Computed values

orthorhombic HfTaB₄ [#71] by BEEF-vdW → volume 9.5 Å³ per atom
chalcopyrite magnesium silicon nitride, external pressure of 10 GPa by DFT-PBEsol (remark: without LO-TO splitting) → highest zone-center phonon frequency 910 cm⁻¹ [observed: MgSiN2 (wurtzite-derived orthorhombic, Pna21) at ambient pressure: highest zone-centre phonon = 1026 cm⁻¹ (powder, Raman)]
cubic CaAlF₆ [#225] by DFT-HSE06 → Poisson's ratio (Hill average) 0.350
orthorhombic CdSnS₂ [#38] by LDA (VWN) → density of states within about 0.2 eV of the Fermi level 0.239 states/eV per atom, mean Fermi velocity 3.881 10⁵ m/s
rhombohedral RbAlSbH [#160] by DFT-PBEsol → shear modulus (Hill average) 17.08 GPa, Young's modulus (Hill average) 42.47 GPa, elastic constant C11 63.00 GPa, elastic constant C12 23.81 GPa, elastic constant C13 10.36 GPa
tetragonal FePtAl₂ [#123] by DFT-PBEsol → theoretical band gap 0.00 eV
hexagonal dipotassium diselenide [#187] by DFT-r2SCAN (remark: without LO-TO splitting) → highest zone-center phonon frequency 245 cm⁻¹
orthorhombic ordered Hg₀.₂₅Cd₀.₇₅O [#47] by DFT-r2SCAN → density 9.343 g/cm³, mean distance to the nearest neighbour 2.347 Å, lattice constant a 3.362 Å, lattice constant b 4.719 Å, lattice constant c 6.741 Å, mean distance from the Hg site to its 6 nearest neighbours 2.411 Å